Calculated properties

| crystal | symmetry | case | method | mean atomic volume [Å³ per atom] | measured |
|---|---|---|---|---|---|
| hexagonal KIF2 | P6_3/mmc | biaxial ε∥ = -3%, (10-10) plane | LDA+SOC | 23 | - |
| monoclinic indium disilicate | C2/m | - | r2SCAN | 12 | volume = 11.89 Å³/atom (300 K, diffraction) |
| tetragonal PbGe7 | P-4m2 | - | HSE12 | 25 | - |
| tetragonal MoPt2Cu | P4/mmm | - | EAM (force field) | 14 | - |
| Ti2ZnGe3 | Amm2 | - | PBEsol | 15 | - |
| orthorhombic ordered Sc0.25Al0.75N | Amm2 | 4 GPa | LDA | 11 | - |
| TaPt | Cmcm | - | BEEF-vdW | 17 | - |
| tetragonal SrPdZnAl2 | I4mm | - | HSEsol | 20 | - |
| rhombohedral In5Al2P7 | R3m | - | GFN1-xTB (tight binding) | 25 | - |
| rhombohedral Ga5NP4 | R3m | - | rev-vdW-DF2 | 19 | - |
| triclinic SnZr2Se3S3 | P1 | - | HSE06+D3(BJ) | 23 | - |
| orthorhombic SrTaNO2 | Ima2 | - | PET-OMAD-S (machine-learned potential) | 13 | - |
| tetragonal Ag2CdSiSe4 | I-42m | -1% uniaxial strain parallel to [001] | SevenNet-l3i5+D3(BJ) (machine-learned potential) | 25 | - |
| orthorhombic lithium stannate | Cmmm | -1.2% uniaxial strain parallel to [100] | PBEsol | 10 | - |
| trigonal GaAlBP3 | P3m1 | biaxial ε∥ = -0.75%, (0001) plane | rSCAN | 17 | - |
| rhombohedral NaRhF6 | R-3 | biaxial ε∥ = -0.8%, (0001) plane | PBEsol | 15 | - |
| rhombohedral CaBi2SnO6 | R3 | -0.5% uniaxial strain parallel to [11-20] | MACE-MPA-0 (machine-learned potential) | 15 | - |
| tetragonal Mg4CuGa | I422 | - | HSE12 | 19 | - |
| orthorhombic Hf3SiC | Cmcm | - | r²SCAN+rVV10 | 16 | - |
| NbTe | P63/mmc | - | rMS-RPBEl | 21 | - |
| W2Mo2Se7S | P1 | - | r²SCAN+D3(BJ) | 20 | - |
| rhombohedral BaCaPtAl | R3m | - | mBEEF | 34 | - |
| tetragonal NbVF6 | I4/mmm | biaxial ε∥ = +1.5%, (001) plane | r2SCAN | 17 | - |
| orthorhombic MgSi2O5 | Cmcm | - | PBEsol | 10 | - |
| orthorhombic TiZrGe | Ima2 | - | r2SCAN | 18 | - |
| tetragonal Cs2MnF5 | P4/mmm | - | r2SCAN | 22 | - |
| tetragonal Al2Se2Te | I4_1md | 8 GPa | OFR2 | 23 | - |
| Sr3SnSe4 | Pm-3m | - | r2SCAN | 30 | - |
| tetragonal Ba4AuZn | P4/mmm | - | PET-OMat-S (machine-learned potential) | 43 | - |
| monoclinic Sn2TaNbO7 | Cm | +3% uniaxial strain parallel to [001] | r2SCAN | 14 | - |
| rhombohedral NaIrTe2 | R3m | - | r2SCAN | 26 | - |
| Al3P2As | I-4m2 | - | r2SCAN | 21 | - |